Computed values

We ran r²SCAN on Al_Ga in trigonal In2GaAs2Sb (No. 164) (1 of 4 replaced) and found that its lattice parameter along the a axis is 3.962 Å, its c is 10.25 Å, its mean dopant-site bond length (CN = 6) is 2.687 Å and its ΔV_atom/V_atom is -0.290 %.
We ran HSE on orthorhombic Mn5CuGe2 (No. 38) (remark: doubtful) and found that its enthalpy of formation is 0.0 eV atom⁻¹.
When vanadium replacing Ge in stannite-type Cu2ZnGeS4 (1 of 4 replaced) is calculated with r²SCAN, the total spin moment per cell is 1 Bohr magnetons and the largest local spin magnetic moment μ_spin is 1.234 Bohr magnetons.
Measurements on bulk AgCuS (room-temperature orthorhombic (beta), Cmc21) find a band gap of 1.25 eV (powder, 300 K, diffuse reflectance). We ran BLYP+D3 on the (100) surface of AgCuS (Pnma) (11.9 Å film) and found that its calculated smallest direct gap is 0.399 eV.